hybrid DFT (HSE06) predicts that AgCu2NbTe4 (P-42m) has a theoretical electronic band gap of 1.44 eV. DFT (r2SCAN) gives Ti3Si (P63/mmc, hexagonal) an average energy of a set of vacancies of 1.64 eV. DFT (r2SCAN) predicts that Mg3BeS4 (I-42m, tetragonal) has an average electron effective mass of 0.45 m0. DFT (r2SCAN) predicts that LiCaB10 (Cmmm) has a heat of formation of -0.27 eV/atom. DFT (r2SCAN) predicts that CaLa2Al3O9 (P-3c1, trigonal) has a bulk modulus of 196 GPa. DFT (r2SCAN) predicts that Y2BeAl2O7 (P-421m) has a bulk modulus of 144 GPa. DFT (r2SCAN) gives CaMn2As2 (P-3m1) a heat of formation of -0.92 eV/atom. r2SCAN+U gives VP2O6 (C2/c) a heat of formation of -2.44 eV/atom. DFT (r2SCAN) gives YRu2As2 (I4/mmm) a theoretical electronic band gap of 0.00 eV. r2SCAN+rVV10 gives KRhP2O7 (P21/c) an average volume per atom of 12.8 Å³/atom. DFT (r2SCAN) gives Ag16Cd7Mn2Sn7Te24S6I2 (Cm, monoclinic) an average volume per atom of 32.0 Å³/atom. r2SCAN+rVV10 predicts that CuAu-ordered InGaSb2 has a total magnetic moment per atom of 0.00 μB/atom. r2SCAN+rVV10 gives LiZnIn7Te8 (R3m, rhombohedral) a theoretical electronic band gap of 0.76 eV. DFT (r2SCAN) predicts that TaO2F (P-6m2) has an average volume per atom of 16.3 Å³/atom. r2SCAN+U predicts that Cu2V2O7 (P-1) has a maximum local magnetic moment of 0.72 Bohr magnetons, a magnetization of 0.00 T and a FM stabilisation energy against the most favourable competing order of -4 meV per magnetic atom. In the lab, Cu2V2O7 (Fdd2) shows an ordered moment of 0.93 μB (for Cu, neutron diffraction). DFT (r2SCAN) gives Cu3GaAl10O18 (C2/m, monoclinic) (remark: or more) a largest principal effective mass of holes of 50 m0. DFT (LDA) predicts that MnSiAs2O6 (P-1, triclinic) (compare: mixture) has a V0 (LDA) of 13.72 Å³/atom, a LDA-calculated formation enthalpy ΔHf at 0 K of -1.902 eV/atom and a maximum local magnetic moment (LDA) of 3.64 Bohr magnetons. r2SCAN+U+rVV10 predicts that AgMnAsO4 (Pnma, orthorhombic) has a heat of formation of -1.43 eV/atom. r2SCAN+rVV10 predicts that Cu6BC5N2 (P3m1, trigonal) has a heat of formation of 0.01 eV/atom. r2SCAN+rVV10 gives Rb4Sn2Te7 (C2, monoclinic) an average volume per atom of 42.2 Å³/atom. DFT (r2SCAN) gives MgNiIr4Zn2 (Pmn21, orthorhombic) a theoretical electronic band gap of 0.00 eV. r2SCAN+rVV10 gives a (101) slab of Mg2MnN2 (Ibca, orthorhombic) a surface energy per unit area of 1.71 J/m^2. hybrid DFT (HSE06) predicts that Na3TaO4 (I-43m, cubic) has a theoretical smallest valence-to-conduction band separation at the same k-point of 6.46 eV, a theoretical density of 5.34 g/cm^3 and an energy above the lowest-energy combination of other phases of 7 meV atom⁻¹. DFT (r2SCAN) gives a (010) slab of Ni4TlPb4Bi8 (P21, monoclinic) (slab: large) a r²SCAN adsorption energy of H of 0.62 eV. DFT (r2SCAN) gives a (100) slab of CdUO4 (Cmmm, orthorhombic) an IP of 7.07 eV. DFT (r2SCAN) predicts that MgAlTaWN4 (Pmn21, orthorhombic) has a bulk modulus of 300 GPa. r2SCAN+U+rVV10 gives Li2Ni5O6 (R-3m) (remark: the magnetic order is undecided) a maximum local magnetic moment of 1.68 Bohr magnetons, a magnetization of 0.00 T and a FM stabilisation energy against the most favourable competing order of -88 meV per magnetic atom. r2SCAN, quasi-harmonic to first order gives RbCu2Ga3O6 (R-3m, rhombohedral) an αc (300 K, r²SCAN) of 8.4 ×10⁻⁶ K⁻¹. G₀W₀@r2SCAN (with r2SCAN's spin-orbit coupling added) gives B1 CdS a theoretical Eg^dir (G0W0+SOC) of 2.76 eV and a theoretical direct QP gap minus fundamental QP gap (G_0W_0, SOC included) of 1.40 eV. r2SCAN+rVV10 gives a (001) slab of Mg22SnTe24 (Amm2, orthorhombic) a surface energy per unit area of 0.57 J/m^2. G₀W₀@r2SCAN gives CdGa2Se4 (R3, rhombohedral) (start: r²SCAN) a minimum direct band gap Eg (G0W0 on r2SCAN) of 2.81 eV and a lowest direct bandgap relative to the fundamental bandgap (one-shot GW from r2SCAN) of 0.00 eV. In experiments on CdGa2Se4 (I-4), the smallest direct gap is 2.43 eV (direct, optical absorption). r2SCAN+rVV10 gives BaLuGaO2Se2 (Pnma) a total magnetic moment per atom of 0.00 μB/atom.